Simulation summary

orthorhombic Co4Cu(001) (Immm, no. 71), 18.2 Å thick film by r2SCAN → E_vac − EF 4.2 eV
Rb2Pd3Se4 (Fddd), (010) surface, 8.5 Å film by r2SCAN → E_vac − EF 4.5 eV
tetragonal BiP2SnSr2(110) (P4mm, no. 99), 12.6 Å thick film by PBE → E_vac − EF 3.7 eV
cubic GeLi2Zn(110) (F-43m, no. 216), 8.6 Å thick film by LDA (remark: doubtful) → E_vac − EF 3.2 eV
C54-Si2Ti(100), 6.0 Å thick film by LDA → E_vac − EF 4.2 eV [expt.: Si2Ti (Fddd): work function = 3.95 eV]
orthorhombic ordered NiGe0.5Si0.5(010) (Pmc21, no. 26), 16.9 Å thick film by PBEsol → E_vac − EF 4.4 eV
monoclinic HfS2Se2Sn (P2/m, no. 10), 2D sheet, 2-layer by LDA → E_vac − EF 6.1 eV
orthorhombic C5Ta4V(010) (Immm, no. 71), 4.4 Å thick film by PBE → E_vac − EF 3.5 eV
monoclinic ordered Ta0.5Nb0.5C(100) (C2/m, no. 12), 15.7 Å thick film by PBE → E_vac − EF 3.6 eV
Ti3CN2 (P-3m1), (10-10) surface, 5.2 Å film by r2SCAN → E_vac − EF 3.9 eV
bcc Fe(001), 5.7 Å thick film by PBEsol → E_vac − EF 3.5 eV [expt.: work function = 4.4 eV ((001) face, approximate value)]
tetragonal NbSi4W(001) (I41/amd, no. 141), 12.0 Å thick film by PBEsol → E_vac − EF 4.3 eV
Ni2Al5 (R-3m), (11-20) surface, 5.6 Å film by LDA → E_vac − EF 4.4 eV
β-MoSi2 (P6222), (11-20) surface, 3.8 Å film by PBE → E_vac − EF 4.5 eV [expt.: MoSi2 (I4/mmm): work function = 4.73 eV]
B19 IrMo(100) (Pmma, no. 51), 8.9 Å thick film by PBE → E_vac − EF 4.8 eV
Ta2AsP (P-6m2), (11-20) surface, 5.0 Å film by revPBE → E_vac − EF 4.2 eV
monoclinic Al3Cu3Ru4(100) (C2/m, no. 12), 14.5 Å thick film by r2SCAN → E_vac − EF 4.0 eV
trigonal HfN3Zr2(10-10) (P-3m1, no. 164), 11.1 Å thick film by rev-vdW-DF2 → E_vac − EF 4.1 eV
beta1-NiZn(110), 5.7 Å thick film by LDA → E_vac − EF 4.3 eV
cubic OPaS(110) (F-43m, no. 216), 8.4 Å thick film by PBEsol (remark: doubtful: the cells may differ in a second way, such as a distortion that only some of them made, so their differences needn't come from the stated change) → E_vac − EF 3.7 eV
hexagonal Fe3Re(0001) (P63/mmc, no. 194), 4.0 Å thick film by r2SCAN (remark: doubtful) → E_vac − EF 5.1 eV
VPt3 (Pm-3m), (111) surface, 4.5 Å film by PBEsol → E_vac − EF 5.6 eV
2H-S2Ta (P63/mmc, no. 194), 2D sheet, 3-layer by PBE+D3(BJ) → E_vac − EF 5.9 eV [expt.: S2Ta (P63/mmc): work function = 5.6 eV]
α-Ti(11-20), 8.8 Å thick film by PBE → E_vac − EF 3.2 eV [expt.: Ti (P63/mmc): work function = 4.3 eV (typical literature value)]